crystal; space group; case; experiment; functional; remark; bulk modulus [GPa]
Y4Al4Ge3Si; Amm2, No. 38; -; -; PET-MAD-S 1.6 (machine-learned potential); -; 82
Sc3AlN4; P-6m2, No. 187; -; -; MACE-MPA-0 (machine-learned potential); -; 164
BiAlS3; P21/m; -; -; PET-OMat-S (machine-learned potential); -; 41
Sn5S9Se; P3m1, No. 156; -; -; MACE-MPA-0+D3(BJ) (machine-learned potential); -; 41
Mg2CdZnO4; Cm, No. 8; -; -; MACE-MPA-0 (machine-learned potential); -; 100
TaC; P-6m2; on the lattice of TaN; unstrained TaC (rock salt, Fm-3m): bulk modulus = 283 GPa (single crystal, from measured single-crystal elastic constants); PET-OMat-S (machine-learned potential); -; 346
wurtzite aluminium phosphide; -; -; AlP (F-43m): bulk modulus = 95 GPa; GFN1-xTB (tight binding); -; 69
ZrMoCo6; Pmm2, No. 25; -; -; SevenNet-l3i5 (machine-learned potential); -; 175
Fe2Co3Pd3; P-4m2, No. 115; -; -; EAM (force field); -; 177
niobium monophosphide (NbP); P-6m2, No. 187; keeping the MoP lattice; unstrained NbP (I41md): bulk modulus = 207 GPa (synchrotron XRD in a diamond anvil cell); DFT (PBEsol); -; 292
Rh; Fm-3m; -; bulk modulus = 271 GPa (fcc); DFT-LDA; -; 322
GeSi5; Imm2, No. 44; -; -; GFN1-xTB (tight binding); -; 82
hexagonal zinc telluride; P6_3mc, No. 186; -; ZnTe (cubic ZnS type, F-43m): bulk modulus = 51 GPa (mean cation polyhedral modulus, equals crystal's by symmetry); DFT (PBEsol); -; 50
HfTa3C4; C2/m, No. 12; -; -; PET-OMat-S (machine-learned potential); -; 291
AlB5N3As3; Cm, No. 8; -; -; PET-OMAD-S (machine-learned potential); -; 165
cinnabar cadmium(II) telluride; -; keeping the HgTe lattice; unstrained CdTe (F-43m): bulk modulus = 42.4 GPa; SevenNet-0 (machine-learned potential); doubtful; 36
Li6CdGa5; P3m1, No. 156; -; -; SevenNet-0 (machine-learned potential); -; 35
half-Heusler yttrium platinum antimonide; -; -; -; DFT (PBE); -; 98
Ni2AgSn; Fm-3m; -; -; DFT (PBEsol); -; 159
InGaAlN3; P3m1, No. 156; -; -; PET-MAD-S 1.6 (machine-learned potential); -; 175
Cd2Hg2S3Se; P3m1; -; -; DFT-LDA; -; 67
AlAgCu2; P-3m1, No. 164; -; -; DFT (PBEsol); -; 130
alpha-quartz silicon dioxide; -; -; bulk modulus = 37 GPa (α-quartz); rigid-ion Morse (force field); -; 38
Y2PtZn; P4/mmm; -; -; SevenNet-l3i5 (machine-learned potential); -; 83